First-principles data

crystal & space group & system & functional & remark & result & experiment \\
\hline
Mn3ZnO4 & P-43m & - & r2SCAN meta-GGA & not the ground state & density of states within about 0.4 eV of the Fermi energy 0.146 states/eV per atom; spin polarization ratio near the Fermi energy 98.97 %; max. Γ phonon freq. (computed cell) 509.3 cm^-1; maximum site-projected spin moment 4.220 μ_B; mixing enthalpy with respect to F$\bar{4}$3m ZnO and F$\bar{4}$3m MnO -9.447 meV per atom & - \\
SnSi$_{2}$C$_{3}$ & Imm2, #44 & - & RPA@r2SCAN & - & ΔH$_{f}$ 0.03 eV atom⁻¹ & - \\
HfZrIr2As2 & P-4m2 & - & r2SCAN meta-GGA & doubtful: the gap is so narrow that the bands may be inverted & directionally averaged hole effective mass (harmonic mean) 0.124 m_0 & - \\
GaPt$_{2}$Al$_{4}$Si & P$\bar{6}$m2, #187 & - & r2SCAN meta-GGA & - & ΔH$_{f}$ -0.34 eV atom⁻¹ & - \\
Ga$_{2}$PN & P4/mmm, #123 & +2.4% biaxial strain in the (001) plane & HSE06 hybrid DFT & doubtful & elastic strain energy 12.56 meV per atom & - \\
Ga$_{2}$AgGe$_{5}$ & Fmmm, #69 & - & GGA-PBEsol & - & ΔH$_{f}$ 0.19 eV atom⁻¹ & - \\
ordered CdSe$_{0.5}$S$_{0.5}$ & P3m1, #156 & - & GGA-PBEsol & - & max. Γ phonon freq. (computed cell) 273.4 cm^-1 & - \\
SnIn$_{3}$Ag$_{2}$ & Fmm2, #42 & - & r2SCAN meta-GGA & doubtful: the k-mesh, or the interpolation on it, may be too coarse & average nearest-neighbor distance 2.927 Å; cell parameter a 5.666 Å; cell parameter along the b axis 9.750 Å; unit cell dimension c 9.830 Å & - \\
GaLi$_{3}$Ca$_{2}$ & Cm, #8 & on the lattice of Ca2Au3Ga & r2SCAN+SOC & - & density of states within about 0.2 eV of the Fermi energy 0.612 states/eV per atom & - \\
RbLi2BiBr3Cl3 & P1 & -0.5% biaxial strain in the (100) plane & GGA-PBEsol & - & volume per atom 31.2 Å³/atom & - \\
rhombohedral double perovskite BiBa$_{2}$SbO$_{6}$ & - & - & GLLB-SC & - & computed energy gap 3.39 eV & - \\
InCuSr & C2/m, #12 & - & GGA-PBEsol & - & volume per atom 24.4 Å³/atom & - \\
rhombohedral barium titanate & - & -2.4% uniaxial strain along [1-100] & rigid-ion Morse (force field) & doubtful & elastic strain energy 5.908 meV per atom; uniaxial normal stress (compression negative) -6.176 GPa & - \\
Zr$_{2}$ScN$_{2}$ & Immm, #71 & - & MACE-MPA-0 (machine-learned potential) & - & lowest ω$_{opt}$(Γ) (< 0 if imaginary) 156.8 cm^-1 & - \\
Y2Ni2Cu & Immm & - & HSE06 hybrid DFT & without LO-TO splitting & top zone-centre optical mode 200 cm^-1 & - \\
Pt2AgB & R3m & - & GGA-PBEsol & - & ρ$_{0}$ × λ (∥ c) 14.83 10⁻¹⁶ Ω m² & - \\
copper niobate (CuNb$_{2}$O$_{6}$) & P$\bar{1}$, #2 & - & PBEsol+DMFT & not the ground state & computed energy gap 2.35 eV & CuNb2O6 (phase not stated): band gap 1.9 eV \\
AuBC4N4 & P-43m & on the lattice of CuBC4N4 & OFR2 & - & computed energy gap 3.77 eV & - \\
GaAuHf & F$\bar{4}$3m, #216 & - & GGA-PBEsol & - & volume per atom 19.8 Å³/atom & - \\
pyrochlore lutetium titanate & - & +0.5% biaxial strain in the (001) plane & HSE06 hybrid DFT & - & computed energy gap 4.30 eV & - \\
Al$_{2}$Pd & Fm$\bar{3}$m, #225 & +1.2% biaxial strain in the (001) plane & PET-MAD-S 1.6 (machine-learned potential) & - & volume per atom 17.4 Å³/atom & - \\
Cd$_{2}$Pt$_{3}$ & P$\bar{3}$m1, #164 & - & GGA-PBEsol & - & bulk modulus K 190 GPa & - \\
ordered Ba$_{0.5}$Sr$_{0.5}$Ca$_{2}$P$_{2}$ & C2/m, #12 & - & GGA-PBEsol & - & bulk modulus K 43 GPa & - \\
Ga$_{4}$BAs$_{5}$ & I$\bar{4}$m2, #119 & +2% uniaxial strain along [100] & GGA-PBEsol & - & elastic strain energy 3.135 meV per atom; uniaxial normal stress (compression negative) 2.400 GPa & - \\
bismuth oxyselenide (Bi$_{2}$O$_{2}$Se) & I4/mmm, #139 & -1% uniaxial strain along [100] & r2SCAN+D3(BJ) & - & volume per atom 18.2 Å³/atom & unstrained Bi2O2Se (I4/mmm): volume 18.49 Å³/atom (diffraction) \\
cupric oxide (CuO) & F$\bar{4}$3m, #216 & +2.4% uniaxial strain along [110], other dimensions held & HSE06 hybrid DFT & - & average v$_{F}$ 3.879 10⁵ m/s & - \\
MgRaPH & P3m1, #156 & on the lattice of RaMgAsH & HSE06 hybrid DFT & without LO-TO splitting & top zone-centre optical mode 1005 cm^-1 & - \\
Na3NbS2Se2 & Fmm2 & - & DFT-LDA & - & ΔH$_{f}$ -1.05 eV atom⁻¹ & - \\
TlCaSbBr$_{2}$Cl$_{4}$ & C2, #5 & -3% uniaxial strain along [001] & r2SCAN meta-GGA & - & cell parameter a 7.256 Å; cell parameter along the b axis 12.37 Å; unit cell dimension c 6.741 Å; mass density 3.666 g/cm3; average nearest-neighbor distance 2.767 Å; minimum first-shell coordination distance d$_{min}$ of Sb 2.663 Å & - \\
SnCuAu$_{2}$ & R3m, #160 & - & SevenNet-0 (machine-learned potential) & - & bulk modulus K 89 GPa & - \\
AuBa$_{2}$P & R$\bar{3}$m, #166 & - & r2SCAN meta-GGA & - & volume per atom 36.7 Å³/atom & - \\
ordered Sr$_{2.5}$Ca$_{0.5}$Ag$_{2}$Li & C2/m, #12 & - & HSE06 hybrid DFT & - & ΔH$_{f}$ -0.14 eV atom⁻¹ & - \\